## CuAgB2F10 [P4]
DFT-HSE06 results
largest spin moment on one atom: 0.888 μB

## Zr₃Fe [#123]
DFT-PBEsol results
net magnetic moment: 0.12 μB per atom

## Mo₂VO₆ [#136]
SevenNet-l3i5 (machine-learned potential) results
remark: doubtful: it relaxed to a cell whose proportions differ from the given one's by over 8%
volume: 11.5 Å³ per atom

## Sr₃SSe₂ [#71]
DFT-PBEsol results
volume: 28.8 Å³ per atom

## Fe₅Si [#123], Pb incorporated on the Si sublattice, 1-in-4 replacement
DFT-PBEsol results
substitution energy: 4.28 eV

## Cu₄Al [#11]
DFT-PBEsol results
volume: 11.8 Å³ per atom

## ZnCdSiF8 [Cm]
DFT-PBEsol results
remark: doubtful: the cell and its end members may not have kept one structure
energy of mixing from Zn2SiF8 and Cd2SiF8 in the C2/m structure: 13.47 meV/atom

## CaLa₂RhS₅O [#1]
DFT-PBEsol results
remark: doubtful: the cell and its end members may not have kept one structure
energy of mixing from CaLa2RhO6 and CaLa2RhS6 in the R-3 structure: -53.00 meV/atom

## Zr2TiRe8Al [P3m1]
DFT-PBEsol results
formation energy: -0.21 eV per atom

## Pb₃S₂Se(100) surface [#71], thickness t = 8.4 Å
HISS results
calculated smallest direct gap: 2.169 eV

## NaCl-type gallium(II) telluride, I incorporated on the Te sublattice, 1-in-16 replacement
PET-OMat-S (machine-learned potential) results
substitution energy: -0.15 eV

## NbMo₂(001) surface [#139], thickness t = 4.8 Å
DFT-HSE06 results
remark: doubtful: it includes the strain energy of another functional's geometry
surface energy: 4.12 J/m²

## Cs4KH5 [R-3m], (11-20) surface, 8.6 Å film
N12-SX results
calculated smallest direct gap: 2.631 eV

## UOSe [P4/nmm]
PBEsol+U results
largest spin moment on one atom: 2.043 μB
experiment: ordered moment = 2.21 μB (for U, 4.2 K)

## FrK₂CrO₄(100) surface [#121], thickness t = 12.7 Å
DFT-r2SCAN results
electron affinity: 2.66 eV

## ordered InP₀.₂₅As₀.₂₅Sb₀.₅(112̄0) surface [#156], thickness t = 11.0 Å
r2SCAN+rVV10 results
ionization potential: 4.98 eV

## AgCu₂O₄ [#15]
vdW-DF2 results
density of states within about 0.4 eV of the Fermi level: 0.414 states/eV per atom

## Si₂GeN₄(010) surface [#11], thickness t = 7.4 Å
rSCAN results
remark: doubtful: it includes the strain energy of another functional's geometry
surface energy: 2.75 J/m²

## MgCdZnO₃ [#10]
LAK results
remark: doubtful: it includes the strain energy of another functional's geometry
formation energy: -1.89 eV per atom

## YWN3 [Ama2], (100) surface, 3.7 Å film
TM results
ionization potential: 4.23 eV

## AlB4N5 [Imm2], neutral Al-on-B antisite (site 2 of 2), 50-atom cell, from the pure elements
r2SCAN+rVV10 results
remark: doubtful: the cell isn't fully relaxed
formation energy: 1.07 eV

## CoNiAl₆(112̄0) surface [#160], thickness t = 6.9 Å
DFT-r2SCAN results
surface energy: 1.24 J/m²

## WAs2 [C2/m], Sn substituting for W, 8.33% Sn
DFT-r2SCAN results
lattice constant a: 9.178 Å
lattice constant b: 3.485 Å
lattice constant c: 7.631 Å
mean distance from the doped site to its 11 nearest neighbours: 2.990 Å
change in volume per atom: 3.189 %

## Nb4Ru [R-3m]
DFT-r2SCAN results
density: 9.264 g/cm³
mean distance to the nearest neighbour: 2.759 Å
lattice constant a: 4.588 Å
lattice constant c: 13.94 Å
mean distance from Nb to its 4 nearest neighbours: 2.782 Å